Calculated properties

| Compound | Symmetry | Case | Theory | Result | expt. |
|---|---|---|---|---|---|
| 1T-HfSe2 | P-3m1 | - | PBE+D3(BJ) | shear modulus (Hill average) 27.14 GPa; Young's modulus (Hill average) 65.34 GPa; elastic constant C11 120.7 GPa; elastic constant C12 23.54 GPa; elastic constant C13 8.91 GPa | - |
| monoclinic ordered Sn0.125Ge0.875 | Cm | -1% biaxial strain in the (001) plane | CHGNet 0.3.0 (machine-learned potential) | volume 25.2 Å³ per atom | - |
| tetragonal CoAgAl2 intermetallic | P4mm | - | MACE-MPA-0 (machine-learned potential) | volume 14.4 Å³ per atom | - |
| trigonal ordered W0.5Mo0.5SSe | P3m1 | -4.5% biaxial strain in the (0001) plane | HSE06 | calculated band gap 1.35 eV | W0.5Mo0.5SSe (alloy, P63/mmc): optical gap 1.74 eV (nanostructure, UV-Vis absorbance) |